When anti-CdCl2-type Cs$_{2}$O in R-3m, no. 166 (+1.2% (0001) biaxial strain) is calculated with r2SCAN+D3(BJ), the V/N is 33 Å³/atom. Experiment gives unstrained Cs2O (R-3m) a volume of 33.10 Å³/atom (diffraction).
We ran DFT-LDA on MoO$_{5}$Re in Cc, no. 9 (at a pressure of 8 GPa) (remark: doubtful: the average over energy may be far from the value at the Fermi level itself, and can even change the other way) and found that its average DOS within approximately ±0.4 eV of the Fermi level is 0.375 states/eV per atom.
When TiIr2Al in P4/mmm is calculated with DFT-LDA, the frequency of the lowest Γ-point optical mode (negative values denote imaginary frequencies) is 96.76 cm^-1.
We ran MACE-MPA-0 (machine-learned potential) on HfN$_{6}$Ti$_{5}$ in P-1, no. 2 (remark: without LO-TO splitting) and found that its maximum zone-center phonon frequency (no LO-TO splitting) is 617 cm^-1.
When Ag$_{3}$Au in Cmmm, no. 65 (+3% uniaxial strain parallel to [001]) is calculated with DFT (PBE), the d$_{max}$ from Ag to its first coordination shell is 2.995 angstrom and the mean ε$_{trans}$ is -1.125 %.
When antiperovskite Ca$_{3}$OPb in Pm-3m, no. 221 is calculated with HSE06 hybrid DFT, the calculated VBM–CBM gap is 0.5 eV.
When GeSe$_{2}$ in I-42d, no. 122 is calculated with DFT (PBEsol), the V/N is 27 Å³/atom.
We ran DFT (PBEsol) on MgMn in Pm-3m, no. 221 (remark: not the ground state; doubtful) and found that its V/N is 16 Å³/atom.